Simulation summary

According to PBEsol, MnP-type nickel monosilicide(001) surface [Pnma] (11.0 Å thin film) has a work function of 4.47 eV. When NiSi (Pnma) is measured, the work function is 4.82 eV.
At the r2SCAN+D3(BJ)-ATM level, the (10-10) surface of hexagonal ReB2 [P63/mmc] (5.0 Å film) shows a work function of 4.58 eV.
At the LDA level, alpha-silver gallium oxide(10-10) surface [R-3m] (5.2 Å thin film) (remark: doubtful) shows a work function of 5.69 eV.
At the SCAN level, a Cl-on-Se substitution (Cl_Se) (6-fold site) in a sheet of bismuth triselenide (Bi2Se3) (+1% in-plane biaxial strain, 8.33% Cl doping) shows a work function of 4.63 eV.
At the r2SCAN level, the (110) surface of Heusler LiAg2In [Fm-3m] (4.7 Å film) shows a work function of 3.74 eV.
At the PBEsol level, a slab model of the (10-10) surface of CuNiTe2 (thickness of about 7 Å, with substitution of the outermost Te by Se) shows a work function of 5.09 eV.
At the LDA level, ordered Zr0.5Ti0.5Si2(010) surface [Amm2] (3.6 Å thin film) shows a work function of 4.54 eV.
At the PBE+D3 level, the (110) surface of rock-salt ZnO [Fm-3m] (7.7 Å film) shows a work function of 5.04 eV. Experimentally, ZnO (wurtzite, P63mc) has a work function of 4.08 eV.
At the PBEsol level, beta-nickel monoaluminide(110) surface (8.1 Å thin film) shows a work function of 4.84 eV. Experiment gives the (110) surface of NiAl (Pm-3m) a work function of 4.8 eV (single crystal, (110) face).
At the LDA level, CoAg(11-20) surface [P-6m2] (5.3 Å thin film) shows a work function of 4.67 eV.
According to PBEsol, YSc2N3(10-10) surface [P-3m1] (11.3 Å thin film) has a work function of 3.64 eV.
At the PBEsol level, Li3Ag(110) surface [Fm-3m] (9.1 Å thin film) shows a work function of 3.28 eV.